Calculated properties

| crystal | symmetry | case | measured | theory | remark | result |
|---|---|---|---|---|---|---|
| beta-SrCN2 | R-3m | electrons | - | r2SCAN with spin–orbit coupling | - | Seebeck coefficient α for a doping density of 1e+18/cm³ at 300 K -425 uV/K; Seebeck coefficient α for a doping density of 1e+19/cm³ at 300 K -233 uV/K; Seebeck coefficient α for a doping density of 1e+20/cm³ at 300 K -79 uV/K |
| Ta8W | I4/mmm | - | - | r²SCAN | - | ħω_max 22 meV |
| Ca3LaNP2 | Immm | negative charge carriers (e⁻) | - | r2SCAN with spin–orbit coupling | The undoped crystal's own electrons and holes change the coefficient by 10 μV/K or more up to 10¹⁸ per cm³ at 900 K, and the second set's often at heavier doping and lower temperature too. Those values hang on the gap, and on giving electrons and holes the same relaxation time. r2SCAN usually makes a gap too narrow. HSE06 gives these bands a gap of 1.41 eV | Seebeck coefficient α for a doping density of 1e+18/cm³ at 600 K -489 uV/K; Seebeck coefficient α for a doping density of 1e+19/cm³ at 600 K -295 uV/K; Seebeck coefficient α for a doping density of 1e+20/cm³ at 600 K -128 uV/K; Seebeck coefficient α for a doping density of 1e+21/cm³ at 600 K -58 uV/K |
| F2H4N2Sn | C2/m | negative charge carriers (e⁻) | - | r2SCAN with spin–orbit coupling | - | Seebeck coefficient α for a doping density of 1e+18/cm³ at 300 K -385 uV/K; Seebeck coefficient α for a doping density of 1e+19/cm³ at 300 K -196 uV/K; Seebeck coefficient α for a doping density of 1e+20/cm³ at 300 K -60 uV/K |
| β-Ga2O3 | C2/m | at 600 K | - | r²SCAN | - | force from third-order IFCs as % of that from second-order IFCs at classical thermal displacements 20; 100 × τ_4ph⁻¹/τ_total⁻¹ for heat-carrying modes 10; percentage of lattice thermal conductivity from wave-like tunnelling 7 |
| O8Pb2Ti3 | C2/m | - | - | r2SCAN+rVV10 | without LO-TO splitting | top zone-centre optical mode 684 cm-1 |
| Al2CoZr6 | P-62m | - | - | r²SCAN | - | dω_max/dP 4.8 cm-1/GPa; Grueneisen coefficient of the highest-lying vibrational mode 1.68; minimum of −∂ln ωi/∂ln V over modes with ωi ≥ 50 cm-1 -0.4; B 109 GPa |
| AlTe2Y | Pm | at 600 K | - | r2SCAN+rVV10 | - | lattice contribution to the thermal conductivity parallel to a 2.1 W m-1 K-1; κ_lat (b axis) 2.2 W m-1 K-1; lattice thermal conductivity along the c axis 1.5 W m-1 K-1 |
| AgCs2S4V | Fddd | at 300 K | - | r2SCAN+rVV10 | - | frequency below which phonons contribute 50% of κL in 100 nm grains 31 cm-1; frequency below which phonons contribute 90% of κL in 100 nm grains 99 cm-1 |
| La3VO5(OH)3 | P21/m | - | - | r2SCAN+U | - | gravimetric heat capacity at constant volume (298 K) 0.455 J/g·K |
| BaPtV2O8 | C2/m | - | - | r²SCAN | - | electronic contribution to the dielectric constant 4.54; ε_ionic 6.08; refractive index n 2.13; optical birefringence 0.239; normal-incidence reflectance below the band gap 0.131; electronic polarizability 23.5 Å³ per formula unit |
| Al6(BO3)5F3 | P63/m | - | volume = 8.94 Å³/atom (diffraction) | r²SCAN | - | mean atomic volume 8.9 Å³ per atom |